First-principles data

TiRuPtAl (P4mm)
functional: OFR2
cell volume per atom: 14.3 Å3/atom

Mg3N2 (P-3m1)
functional: revTPSS
cell volume per atom: 11.7 Å3/atom

strontium lead telluride (Sr₄PbTe₅) (I4/m)
functional: r²SCAN
cell volume per atom: 37.2 Å3/atom

Sn-Zr compound SnZr₃ (I4/mmm)
functional: DFT-LDA
cell volume per atom: 21.2 Å3/atom
experiment: SnZr3 (Pm-3n): volume = 22.31 Å³/atom (diffraction)

lutetium arsenate (I4₁/amd)
functional: PET-OMAD-S (machine-learned potential)
cell volume per atom: 13.1 Å3/atom
experiment: volume = 12.53 Å³/atom (diffraction)

Mo-Cr compound Mo₃Cr₅ (P4/mmm)
functional: AM05
cell volume per atom: 12.8 Å3/atom

In₄PAsSb₂ (Amm2)
functional: TM
cell volume per atom: 30.4 Å3/atom

AgBiS2 (P-4m2)
functional: r²SCAN
cell volume per atom: 28.0 Å3/atom
experiment: AgBiS2 (P-3m1): volume = 22.79 Å³/atom (diffraction)